{"formula": "Mo2Co3Ni", "sg": "#187", "xc": "PET-OMat-S (machine-learned potential)", "single-crystal elastic constant C44 [GPa]": 81.95, "Voigt-Reuss-Hill Poisson ratio ν_VRH": 0.363, "v_L (polycrystal) [km s⁻¹]": 5.477, "polycrystalline shear wave velocity [km s⁻¹]": 2.542, "Debye characteristic temperature from elastic data [K]": 367.2}
{"formula": "Lu2RuAgC", "sg": "#123", "xc": "SevenNet-0 (machine-learned potential)", "single-crystal elastic constant C44 [GPa]": 8.54, "Voigt-Reuss-Hill Poisson ratio ν_VRH": 0.405, "v_L (polycrystal) [km s⁻¹]": 3.747, "polycrystalline shear wave velocity [km s⁻¹]": 1.496, "Debye characteristic temperature from elastic data [K]": 191.5}
{"formula": "InGa2B2As5", "sg": "#160", "xc": "PBEsol", "single-crystal elastic constant C44 [GPa]": 43.18, "Voigt-Reuss-Hill Poisson ratio ν_VRH": 0.260, "calculated Vickers hardness (empirical relation) [GPa]": 6.797, "v_L (polycrystal) [km s⁻¹]": 5.058, "polycrystalline shear wave velocity [km s⁻¹]": 2.880, "Debye characteristic temperature from elastic data [K]": 351.6}
{"formula": "NiCuAs", "sg": "P4/nmm", "xc": "SevenNet-l3i5 (machine-learned potential)", "remark": "doubtful: it relaxed to a cell whose proportions differ from the given one's by over 8%", "single-crystal elastic constant C44 [GPa]": 17.12, "Voigt-Reuss-Hill Poisson ratio ν_VRH": 0.417, "v_L (polycrystal) [km s⁻¹]": 4.528, "polycrystalline shear wave velocity [km s⁻¹]": 1.707, "Debye characteristic temperature from elastic data [K]": 241.7}
{"formula": "Ba2MoZnN", "sg": "#123", "xc": "SevenNet-l3i5 (machine-learned potential)", "single-crystal elastic constant C44 [GPa]": 15.44, "Voigt-Reuss-Hill Poisson ratio ν_VRH": 0.318, "v_L (polycrystal) [km s⁻¹]": 3.816, "polycrystalline shear wave velocity [km s⁻¹]": 1.969, "Debye characteristic temperature from elastic data [K]": 223.9}
{"formula": "In6As5Sb", "sg": "#156", "xc": "PBEsol", "single-crystal elastic constant C44 [GPa]": 20.14, "Voigt-Reuss-Hill Poisson ratio ν_VRH": 0.304, "calculated Vickers hardness (empirical relation) [GPa]": 3.582, "v_L (polycrystal) [km s⁻¹]": 3.875, "polycrystalline shear wave velocity [km s⁻¹]": 2.057, "Debye characteristic temperature from elastic data [K]": 222.1}
{"formula": "CdThF6", "sg": "Fm-3m", "xc": "HISS", "single-crystal elastic constant C44 [GPa]": 7.38, "Voigt-Reuss-Hill Poisson ratio ν_VRH": 0.357}
{"formula": "Ba3As2P", "sg": "#189", "xc": "PET-OMAD-S+D3(BJ) (machine-learned potential)", "single-crystal elastic constant C44 [GPa]": 27.19, "Voigt-Reuss-Hill Poisson ratio ν_VRH": 0.300, "v_L (polycrystal) [km s⁻¹]": 3.523, "polycrystalline shear wave velocity [km s⁻¹]": 1.883, "Debye characteristic temperature from elastic data [K]": 196.6}
{"formula": "Tb2B", "sg": "#166", "xc": "SevenNet-l3i5 (machine-learned potential)", "remark": "doubtful: it relaxed to a cell whose proportions differ from the given one's by over 8%", "single-crystal elastic constant C44 [GPa]": 12.63, "Voigt-Reuss-Hill Poisson ratio ν_VRH": 0.354, "v_L (polycrystal) [km s⁻¹]": 2.539, "polycrystalline shear wave velocity [km s⁻¹]": 1.207, "Debye characteristic temperature from elastic data [K]": 138.2}
{"formula": "RbLuO2", "sg": "#194", "xc": "PET-OMAD-S (machine-learned potential)", "single-crystal elastic constant C44 [GPa]": 57.72, "Voigt-Reuss-Hill Poisson ratio ν_VRH": 0.273, "v_L (polycrystal) [km s⁻¹]": 4.727, "polycrystalline shear wave velocity [km s⁻¹]": 2.643, "Debye characteristic temperature from elastic data [K]": 348.2}
{"formula": "Ga2Al2PSb3", "sg": "#160", "xc": "PET-MAD-S 1.6 (machine-learned potential)", "single-crystal elastic constant C44 [GPa]": 28.43, "Voigt-Reuss-Hill Poisson ratio ν_VRH": 0.261, "calculated Vickers hardness (empirical relation) [GPa]": 4.647, "v_L (polycrystal) [km s⁻¹]": 4.581, "polycrystalline shear wave velocity [km s⁻¹]": 2.607, "Debye characteristic temperature from elastic data [K]": 287.5}
{"formula": "WAs2 (tungsten diarsenide)", "sg": "#187", "xc": "BEEF-vdW", "single-crystal elastic constant C44 [GPa]": 50.59, "Voigt-Reuss-Hill Poisson ratio ν_VRH": 0.282, "v_L (polycrystal) [km s⁻¹]": 4.276, "polycrystalline shear wave velocity [km s⁻¹]": 2.356, "Debye characteristic temperature from elastic data [K]": 289.3}
{"formula": "Zr4PtCu", "sg": "#97", "xc": "EAM (force field)", "single-crystal elastic constant C44 [GPa]": 42.76, "Voigt-Reuss-Hill Poisson ratio ν_VRH": 0.417, "v_L (polycrystal) [km s⁻¹]": 4.091, "polycrystalline shear wave velocity [km s⁻¹]": 1.541, "Debye characteristic temperature from elastic data [K]": 193.1}
{"formula": "InPSnS", "sg": "R3m", "xc": "PET-OMat-S (machine-learned potential)", "single-crystal elastic constant C44 [GPa]": 20.03, "Voigt-Reuss-Hill Poisson ratio ν_VRH": 0.321, "v_L (polycrystal) [km s⁻¹]": 3.301, "polycrystalline shear wave velocity [km s⁻¹]": 1.695, "Debye characteristic temperature from elastic data [K]": 188.0}
{"formula": "ordered MgSe0.4Te0.6", "sg": "#119", "xc": "MACE-MPA-0 (machine-learned potential)", "single-crystal elastic constant C44 [GPa]": 19.55, "Voigt-Reuss-Hill Poisson ratio ν_VRH": 0.343, "v_L (polycrystal) [km s⁻¹]": 4.153, "polycrystalline shear wave velocity [km s⁻¹]": 2.030, "Debye characteristic temperature from elastic data [K]": 215.7}
{"formula": "TiW2Sb", "sg": "#131", "xc": "SevenNet-0 (machine-learned potential)", "single-crystal elastic constant C44 [GPa]": 32.37, "Voigt-Reuss-Hill Poisson ratio ν_VRH": 0.382, "v_L (polycrystal) [km s⁻¹]": 4.740, "polycrystalline shear wave velocity [km s⁻¹]": 2.075, "Debye characteristic temperature from elastic data [K]": 270.7}
{"formula": "Nb4CuGaC2", "sg": "P-6m2", "xc": "SevenNet-0 (machine-learned potential)", "single-crystal elastic constant C44 [GPa]": 62.47, "Voigt-Reuss-Hill Poisson ratio ν_VRH": 0.344, "v_L (polycrystal) [km s⁻¹]": 5.359, "polycrystalline shear wave velocity [km s⁻¹]": 2.615, "Debye characteristic temperature from elastic data [K]": 359.1}
{"formula": "YZn2Al3", "sg": "P6/mmm", "xc": "PET-OMAD-S (machine-learned potential)", "single-crystal elastic constant C44 [GPa]": 33.89, "Voigt-Reuss-Hill Poisson ratio ν_VRH": 0.294, "v_L (polycrystal) [km s⁻¹]": 5.263, "polycrystalline shear wave velocity [km s⁻¹]": 2.840, "Debye characteristic temperature from elastic data [K]": 362.0}
{"formula": "Sn4C3Ge", "sg": "#121", "xc": "PET-MAD-S 1.6 (machine-learned potential)", "single-crystal elastic constant C44 [GPa]": 74.98, "Voigt-Reuss-Hill Poisson ratio ν_VRH": 0.265, "calculated Vickers hardness (empirical relation) [GPa]": 8.393, "v_L (polycrystal) [km s⁻¹]": 5.186, "polycrystalline shear wave velocity [km s⁻¹]": 2.931, "Debye characteristic temperature from elastic data [K]": 365.5}
{"formula": "Ti5Cr", "sg": "#123", "xc": "PET-OMat-S (machine-learned potential)", "single-crystal elastic constant C44 [GPa]": 7.58, "Voigt-Reuss-Hill Poisson ratio ν_VRH": 0.438, "v_L (polycrystal) [km s⁻¹]": 4.946, "polycrystalline shear wave velocity [km s⁻¹]": 1.642, "Debye characteristic temperature from elastic data [K]": 219.4}
{"formula": "RbNaZnSe2", "sg": "#119", "xc": "PET-OMat-S (machine-learned potential)", "single-crystal elastic constant C44 [GPa]": 4.84, "Voigt-Reuss-Hill Poisson ratio ν_VRH": 0.304, "v_L (polycrystal) [km s⁻¹]": 2.909, "polycrystalline shear wave velocity [km s⁻¹]": 1.543, "Debye characteristic temperature from elastic data [K]": 168.7}
{"formula": "ZrPd2In", "sg": "Fm-3m", "xc": "r2SCAN", "single-crystal elastic constant C44 [GPa]": 63.87, "Voigt-Reuss-Hill Poisson ratio ν_VRH": 0.384, "v_L (polycrystal) [km s⁻¹]": 4.569, "polycrystalline shear wave velocity [km s⁻¹]": 1.982, "Debye characteristic temperature from elastic data [K]": 255.0, "experiment": "Debye temperature = 236 K (Heusler, ceramic, calorimetric, specific heat)"}
{"formula": "RbScSe2", "sg": "R-3m", "xc": "SevenNet-l3i5 (machine-learned potential)", "single-crystal elastic constant C44 [GPa]": 20.33, "Voigt-Reuss-Hill Poisson ratio ν_VRH": 0.266, "v_L (polycrystal) [km s⁻¹]": 3.893, "polycrystalline shear wave velocity [km s⁻¹]": 2.200, "Debye characteristic temperature from elastic data [K]": 240.2}
{"formula": "Ca2PBr", "sg": "#166", "xc": "PET-OMAD-S (machine-learned potential)", "single-crystal elastic constant C44 [GPa]": 19.54, "Voigt-Reuss-Hill Poisson ratio ν_VRH": 0.238, "v_L (polycrystal) [km s⁻¹]": 4.707, "polycrystalline shear wave velocity [km s⁻¹]": 2.760, "Debye characteristic temperature from elastic data [K]": 307.0}